Calculated properties

* In1 Lu1 O8 Ta2 (space group P2): rSCAN (remark: doubtful) harmonic mean of the directional hole effective masses 1.617 m0
* In4 S1 Se2 Te1 (space group P3m1): PBEsol+D3 (remark: doubtful: the gap is so narrow that the bands may be inverted) harmonic mean of the directional hole effective masses 0.077 m0
* Ba4HfZrTi2O12 (space group Amm2), +1% biaxial strain in the (100) plane: DFT (PBE) (remark: doubtful) harmonic mean of the directional hole effective masses 1.365 m0
* Mo1 O6 W1, 2D slab, +1.5% uniaxial strain along the shortest lattice vector, other dimensions fixed: PBEsol+U harmonic mean of the directional hole effective masses 1.198 m0
* Hf1 O8 Ti3 (space group Cm), -2% (100) biaxial strain: GFN1-xTB (tight binding) (remark: doubtful) harmonic mean of the directional hole effective masses 4.585 m0
* Al1 As2 Ga2 Sb1 (space group Cm), +1% (001) biaxial strain: DFT (LDA) harmonic mean of the directional hole effective masses 0.101 m0, ΔE vs. the undeformed cell 1.845 meV atom⁻¹, mean biaxial stress (tension positive) 1.220 GPa
* Al1 Ga3 O6 (space group Cm), +1.5% shear deformation between [100] and [010]: DFT (PBEsol) (remark: doubtful: the differences between the cells may be largely numerical noise or rounding) harmonic mean of the directional hole effective masses 3.211 m0
* Pb5Se2Te3 (space group C2/m), +0.5% biaxial strain in the (001) plane: DFT (LDA) (remark: doubtful: the gap is so narrow that the bands may be inverted) harmonic mean of the directional hole effective masses 0.076 m0
* Cl2 N1 P1 Sn2, 2D slab: DFT (r2SCAN) harmonic mean of the directional hole effective masses 0.272 m0
* InGaO3 (space group Cm), +1% uniaxial strain along [010]: DFT (PBE) (remark: doubtful) harmonic mean of the directional hole effective masses 4.629 m0
* monoclinic sodium hydroxide, +1% (001) biaxial strain: DFT (r2SCAN) (remark: doubtful) harmonic mean of the directional hole effective masses 1.506 m0
* Y3In2N5 (space group R-3m): DFT (r2SCAN) harmonic mean of the directional hole effective masses 0.613 m0
* Ge1 O4 Si1 (space group P321), +1% (0001) biaxial strain: DFT (r2SCAN) (remark: doubtful) harmonic mean of the directional hole effective masses 2.181 m0
* O6 Pb2 Sn1 Zr1 (space group P4/mmm): r2SCAN+rVV10 (remark: doubtful) harmonic mean of the directional hole effective masses 1.623 m0
* Ba4 O12 Ti1 Zr3 (space group P4/mmm): DFT (PBEsol) (remark: doubtful) harmonic mean of the directional hole effective masses 1.384 m0
* Ge3 S1 Se1 Te1 (space group Cm), +6.75% shear deformation between [010] and [001]: GLLB-SC harmonic mean of the directional hole effective masses 0.158 m0
* Y2WO6 (yttrium oxytungstate) (space group Cmce): DFT (PBE) (remark: doubtful) harmonic mean of the directional hole effective masses 1.538 m0
* O9 Ta2 Zn4 (space group P-3c1): DFT (LDA) harmonic mean of the directional hole effective masses 1.461 m0
* GeHf2N4 (space group P21/m): DFT (LDA) (remark: doubtful) harmonic mean of the directional hole effective masses 1.269 m0
* Ag2 Bi1 O3 (space group Pc): DFT (PBEsol) (remark: doubtful: it relaxed to a cell whose proportions differ from the given one's by over 8%) harmonic mean of the directional hole effective masses 1.301 m0
* α-silicon nitride: GFN1-xTB (tight binding) harmonic mean of the directional hole effective masses 2.397 m0
* Cd1 O8 Sc4 Zn1 (space group F-43m): DFT (LDA) harmonic mean of the directional hole effective masses 0.929 m0
* C1 O4 Si1 (space group I4_1md), [110] axis strained uniaxially by -1.2%: PBEsol+D3 harmonic mean of the directional hole effective masses 1.832 m0
* AlTaO4 (aluminium tantalate) (space group Cmc2_1), [001] axis strained uniaxially by +3%: DFT (LDA) (remark: doubtful) harmonic mean of the directional hole effective masses 1.278 m0
* Ge1 Hf1 O4 (space group P312): DFT (r2SCAN) (remark: doubtful) harmonic mean of the directional hole effective masses 2.847 m0
* Al2 N3 Y1 (space group P-3m1): DFT (LDA) harmonic mean of the directional hole effective masses 0.436 m0
* antifluorite lithium selenide: DFT (PBEsol) harmonic mean of the directional hole effective masses 0.569 m0
* GaAs (gallium(III) arsenide), keeping the GaP lattice: DFT (PBEsol) harmonic mean of the directional hole effective masses 0.143 m0 [experiment: unstrained GaAs (F-43m): hole mass 0.51 m_e (density-of-states)]
* Sb3 Sc1 Se1 Te5 (space group Pm): PBE+D3(BJ) harmonic mean of the directional hole effective masses 0.124 m0
* CaMg2Bi2 (space group P-3m1), +3% uniaxial strain along [0001], other dimensions held: LDA (VWN) harmonic mean of the directional hole effective masses 0.073 m0 [experiment: unstrained CaMg2Bi2 (P-3m1): hole mass 0.46 m_e (single crystal, density-of-states mass from room-temperature Seebeck and Hall data)]
* Hf1 O8 Si1 Ti2 (space group Pmmm), at 7.5 GPa: mBJ harmonic mean of the directional hole effective masses 2.488 m0
* I2 S1 Sb2 Se1 (space group P2_1/m), [001] axis strained uniaxially by -0.8%: PBE+D3(BJ) (remark: doubtful) harmonic mean of the directional hole effective masses 0.683 m0